[rVV10] TiTeSe4 (C2/m): lowest ω_opt(Γ) (< 0 if imaginary) = -74.59 cm^-1
[DFT (PBEsol)] MgZnPb2As4 (I-4), under uniaxial strain of +2.4% in the [100] direction: V/N = 27.8 Å3/atom
[DFT (PBEsol)] VNi2Al (Fm-3m): E_form = -0.40 eV atom⁻¹
[r2SCAN+rVV10] Ti4SnGeAs2Te4 (I-42m): calculated bandgap energy = 0.00 eV
[PBE0] cubic MnZrF6 (Fm-3m): lowest ω_opt(Γ) (< 0 if imaginary) = 28.41 cm^-1
[HSE12] TaCu3 (Pm-3m) (remark: without LO-TO splitting): highest phonon wavenumber at q = 0 (without LO–TO splitting) = 147 cm^-1
[DFT-LDA] Sc2TeSe3 (P-4m2): lowest ω_opt(Γ) (< 0 if imaginary) = 71.64 cm^-1
[HSE06 hybrid DFT] NaSr2O6I (R-3): calculated lowest direct bandgap = 4.819 eV
[PET-MAD-S 1.6 (machine-learned potential)] TlCdInCl6 (P312): E_form = -1.37 eV atom⁻¹
[DFT (PBEsol)] Ba3Sr3P3ICl2 (Cm), -1.2% biaxial strain in the (001) plane: energy difference ΔE with respect to the unstrained lattice = 1.803 meV per atom, average in-plane stress (tensile positive) = -0.735 GPa
[HSE06 hybrid DFT] LaRh2B2P (I4/mmm): calculated bandgap energy = 0.00 eV
[DFT-LDA] Y4Ti4Ga3Ge (I4mm), on the lattice of Y4Ti4Si3Ge: calculated bandgap energy = 0.00 eV
[HSE06+D3] TiAs2S6 (R3), +1.5% biaxial strain parallel to (0001), zero out-of-plane strain: calculated lowest direct bandgap = 2.391 eV, energy difference ΔE with respect to the unstrained lattice = 2.295 meV per atom, average in-plane stress (tensile positive) = 1.297 GPa
[r2SCAN meta-GGA] Li2InAlS2Se2 (C2) (remark: without LO-TO splitting): highest phonon wavenumber at q = 0 (without LO–TO splitting) = 427 cm^-1
[HSE06 hybrid DFT] Ca3Cu2Zn2P4 (P-3m1): V/N = 18.9 Å3/atom; vs measured: volume = 18.71 Å³/atom (diffraction)
[DFT (PBEsol)] InGaZnO4 (R3m) (remark: doubtful): static relative permittivity = 11.5
[r2SCAN meta-GGA] chalcopyrite magnesium germanium phosphide, under uniaxial strain of +1.6% in the [001] direction (remark: without LO-TO splitting): highest phonon wavenumber at q = 0 (without LO–TO splitting) = 388 cm^-1
[PET-OMat-S (machine-learned potential)] La2Ta3NbRu6 (I4mm): E_form = -0.28 eV atom⁻¹
[r2SCAN meta-GGA] Ti2PtS4Se2 (C2/m) (remark: doubtful): electron effective mass = 0.88 m_e
[SevenNet-l3i5 (machine-learned potential)] Sn3Ge4S3Se4 (R3m): c44 = 17.05 GPa, polycrystalline Poisson's ratio ν (Hill average) = 0.327, polycrystalline longitudinal sound velocity = 3.189 km/s, S-wave velocity of the polycrystalline material = 1.616 km/s, Debye temperature from elastic wave velocities = 185.3 K
[r2SCAN meta-GGA] AlBNP (Pmc21): V/N = 11.6 Å3/atom
[r2SCAN meta-GGA] RhSn (P63/mmc): calculated bandgap energy = 0.00 eV
[PBEsol+SOC] Rb2VBr4I2 (C2/m): calculated bandgap energy = 0.00 eV
[r2SCAN meta-GGA] BaPtZn (P63/mmc), under uniaxial strain of +2% in the [11-20] direction: mean strain normal to the load axis = -0.796 %
[r2SCAN meta-GGA] Ca2AlGaSb2O10 (C2): calculated bandgap energy = 3.56 eV
[DFT-LDA] SnSb2Te4 (R-3m), -2.4% biaxial strain in the (0001) plane: energy difference ΔE with respect to the unstrained lattice = 8.687 meV per atom, average in-plane stress (tensile positive) = -1.834 GPa
[Stillinger-Weber (force field)] Hg3Zn5S5Se3 (P3m1), biaxially strained by +2.4% in the (0001) plane: lowest ω_opt(Γ) (< 0 if imaginary) = 24.15 cm^-1
[DFT (PBEsol)] YInSi2O7 (C2): static relative permittivity = 9.3
[OFR2] MgRuNi2C (P4/mmm): near-Fermi-level density of states (DOS, window half-width ≈ 0.2 eV) = 0.299 states/eV per atom
[HSE06 hybrid DFT] Zn4TaPN6 (Cm): E_form = -0.51 eV atom⁻¹
[PET-OMAD-S+D3(BJ) (machine-learned potential)] Li2BaCaSb2 (P-3m1): lowest ω_opt(Γ) (< 0 if imaginary) = 81.90 cm^-1
[RS-DDH] aluminum phosphide (P42/mnm): calculated lowest direct bandgap = 2.678 eV; vs measured: AlP (cubic, F-43m): smallest direct gap = 3.6 eV (4.2 K, at Γ point)